formula; space group; system; method; atomic volume [A^3/atom]; experimental value
Rb3TlF6; P21/c; -; r²SCAN; 20.6; Rb3TlF6 (I4/mmm): volume 20.11 Å³/atom (diffraction)
Li3Co2P3O11; No. 1; -; r²SCAN+U; 12.0; -
YLiTeS; No. 160; -; HSE; 24.2; -
NiYbC2; No. 9; no spin; r²SCAN; 12.1; -
infinite-layer CuCaO2; -; -; r²SCAN+rVV10; 11.5; -
CoF3; No. 139; -; r²SCAN+U; 12.8; CoF3 (R-3c): volume 12.09 Å³/atom (diffraction)
Pb6Te5I2; No. 12; -; GGA-PBEsol; 36.0; -
Ru2NdB2; No. 70; no spin; GGA-PBE; 14.9; -
Mg(OH)2·H2O; C2; -; vdW-DF-cx; 8.0; -
ScAsSe; No. 129; -; r²SCAN; 19.6; -
AgAuF8; P-1; -; GGA-PBE; 16.1; -
NaMnCr3S6; C2; -; r²SCAN; 17.9; -
TiO2(H); -; -; HSE; 12.7; TiO2 (P42/mnm): volume 10.38 Å³/atom (diffraction)
CrZnKO3; No. 160; -; r²SCAN; 12.0; -
LaPO4; No. 180; -; r²SCAN+rVV10; 16.1; LaPO4 (P21/c): volume 12.74 Å³/atom (diffraction)
Al2Ag2Ba; No. 139; -; GGA-PBE; 24.3; -
CrHoO4; No. 141; -; r²SCAN+U; 12.9; volume 13.21 Å³/atom (diffraction)
NiAlO2; P63/mmc; no spin; r²SCAN; 9.5; -
H3OF; No. 62; -; r²SCAN+rVV10; 7.2; volume 8.03 Å³/atom (diffraction)
GaInSe2; No. 160; -; r²SCAN+rVV10; 26.8; -
PuFe2Si2; C2/m; -; r²SCAN; 15.8; -
CoCl2·2H2O; No. 64; -; r²SCAN; 11.5; CoH4Cl2O2 (C2/m): volume 12.02 Å³/atom (5 K, diffraction)
Mg2Al2SbN5; P1; -; r²SCAN+rVV10; 12.1; -
W2LuNaO8; No. 15; -; HSE; 18.3; -